Calculated properties

When magnesium hydroxide (Cmc2_1) is calculated with rev-vdW-DF2, the E_f is -1.78 eV atom⁻¹. Experimentally, Mg(OH)2 (P-3m1) has a formation enthalpy of -924.3 kJ/mol (at 298 K).
We ran vdW-DF3-opt2 on TlBi3O4Br4 (Amm2) and found that its E_f is -1.07 eV atom⁻¹.
We ran DFT (PBE) on thallium fluoride (P6_3/mmc) and found that its E_f is -1.66 eV atom⁻¹. Measurements on TlF (Pbcm) find a formation enthalpy of -324.6 kJ/mol (298 K).
We ran r²SCAN+D4 on Hg2OI (P2/m) and found that its E_f is -0.36 eV atom⁻¹.
When ilmenite-type calcium metaplumbate is calculated with r²SCANh, the E_f is -1.94 eV atom⁻¹.
We ran r2SCAN meta-GGA on ScCdIn2 (P4/mmm) and found that its E_f is -0.40 eV atom⁻¹.
When Rb3ScBr6 (Fm-3m) is calculated with r²SCAN+rVV10, the E_f is -1.94 eV atom⁻¹.
We ran r2SCAN meta-GGA on La3MgO (Pm-3m) and found that its E_f is -1.31 eV atom⁻¹.
We ran r²SCAN+rVV10 on BaThAs2 (R-3m) and found that its E_f is -1.59 eV atom⁻¹.
When Y2Ta7Ru3B8 (Pmmm) is calculated with DFT (PBE), the E_f is -0.66 eV atom⁻¹.
We ran r²SCAN+U+rVV10 on Li7Fe2O2Cl9 (Immm) and found that its E_f is -1.85 eV atom⁻¹.
When TlBaO2Br (Cmcm) is calculated with HSE06 hybrid DFT, the E_f is -1.57 eV atom⁻¹.
We ran r²SCAN+rVV10 on La3HfSb5 (P63/mcm) (no spin) and found that its E_f is -1.22 eV atom⁻¹.
When YNi4B4 (P42/n) is calculated with r2SCAN meta-GGA, the E_f is -0.44 eV atom⁻¹.
We ran r²SCAN+rVV10 on Ga2SO2F4(SO4)2 (P1) and found that its E_f is -1.82 eV atom⁻¹.
We ran r²SCAN+rVV10 on dysprosium metaborate (P2_1/c) and found that its E_f is -2.92 eV atom⁻¹.
When CuFeF6 (P2_1/m) is calculated with r2SCAN meta-GGA, the E_f is -2.15 eV atom⁻¹.
When Li2MnH4 (I4/mmm) is calculated with r2SCAN meta-GGA, the E_f is -0.24 eV atom⁻¹.
We ran r2SCAN meta-GGA on CaNbN2 (P4/nmm) and found that its E_f is -1.15 eV atom⁻¹.
When K2NaInAs2 (Ibam) is calculated with r²SCAN+rVV10, the E_f is -0.65 eV atom⁻¹.
When lithium manganese(III) oxide (P2_1/c) is calculated with r²SCAN+U, the E_f is -2.18 eV atom⁻¹. Experimentally, LiMnO2 (Pmmn) has a formation enthalpy of -839.4 kJ/mol (powder, 300 K).
When La3Ir2PtGa3 (P-62m) is calculated with r2SCAN meta-GGA, the E_f is -0.91 eV atom⁻¹.
When AgAu2I3 (C2/m) is calculated with r²SCAN+rVV10, the E_f is -0.12 eV atom⁻¹.
We ran r²SCAN+rVV10 on KCuBr2Cl (I4/mcm) and found that its E_f is -1.15 eV atom⁻¹.
When Ti5Sn3 (P6_3/mcm) is calculated with r2SCAN meta-GGA, the E_f is -0.39 eV atom⁻¹.
When UW3N6 (P63/mcm) is calculated with r2SCAN meta-GGA, the E_f is -0.98 eV atom⁻¹.
We ran HSE06 hybrid DFT on Gd2S3 (Pnma) and found that its E_f is -2.28 eV atom⁻¹.
When La2InSn2 (P4/mbm) is calculated with r2SCAN meta-GGA, the E_f is -0.79 eV atom⁻¹.
When LaZrF7 (Pmmn) is calculated with r²SCAN+rVV10, the E_f is -4.20 eV atom⁻¹.
When RbLiSi2O5 (P2_12_12) is calculated with r2SCAN meta-GGA, the E_f is -2.79 eV atom⁻¹.
When La2SnCl2 (P-3m1) is calculated with r²SCAN+rVV10, the E_f is -1.96 eV atom⁻¹.
When Ba2Pb2Al2O7 (P-3) is calculated with r2SCAN meta-GGA, the E_f is -2.64 eV atom⁻¹.